{"formula": "2H-WSSe", "sg": "P63mc, no. 186", "measured": "WSSe (alloy, P63/mmc): optical gap = 1.77 eV (1 layer, micro-photoluminescence peak)", "xc": "LDA", "calculated minimum direct band gap [eV]": 1.765}
{"formula": "MgSnN2", "sg": "P3m1, no. 156", "xc": "PBE+D3(BJ)", "remark": "without LO-TO splitting", "ω_max(Γ) [cm^-1]": 642}
{"formula": "CuP2", "sg": "P21/c, no. 14", "case": "under uniaxial strain of +0.8% in the [010] direction", "xc": "PBEsol", "CBM effective mass [m_0]": 0.63}
{"formula": "Sr2ZrSnO6", "sg": "I4/m, no. 87", "case": "under uniaxial strain of +1.6% in the [001] direction", "xc": "LDA", "cell volume per atom [Å3/atom]": 13.3}